crystal & space group & system & functional & calculated smallest direct gap [eV] & experimental value \\
\hline
AlGaN2 & - & (11-20)-oriented film, roughly 8 Å in thickness, outermost Ga sites occupied by In & PBEsol & 1.423 & - \\
β-lead monoxide & Pbcm & - & LDA & 2.248 & PbO (P4/nmm): smallest direct gap 2.84 eV (300 K, optical absorption) \\
rhombohedral CdPbSSe & R3m & - & HSE06@PBE & 1.385 & - \\
tetragonal strontium gallium tantalate & I4/m & (100) surface, film 5.5 angstroms in thickness & HSE03 & 4.592 & - \\
3R-gallium(II) selenide & - & - & PBE+D3(BJ) & 0.789 & band gap 2.0 eV \\
Hf4ZrSe10 & C2/m & sheet, 1 layer & r2SCAN+D3(BJ) & 0.925 & - \\
monoclinic K2PbSiTe4 & C2/m & (010) surface, film 6.3 angstroms in thickness & PBE & 0.169 & - \\
rhombohedral Pt3SSe5 & R3 & nanosheet, thickness of 2 layers & PBE+D3(BJ) & 0.393 & - \\
β-germanium(IV) nitride & P63/m & - & PW91 & 1.966 & - \\
YNbO4 & P21 & (100) surface, 5.2 Å film & r2SCAN & 3.280 & bulk YNbO4 (C2/c): optical gap 4.1 eV (absorbance spectrum) \\
orthorhombic HZO & Pmmn & (010) surface, film 7.2 angstroms in thickness & HSE06@PBE & 5.531 & - \\
trigonal GaIn2P3 & P3m1 & (11-20) surface, film 6.1 angstroms in thickness & r2SCAN & 1.095 & - \\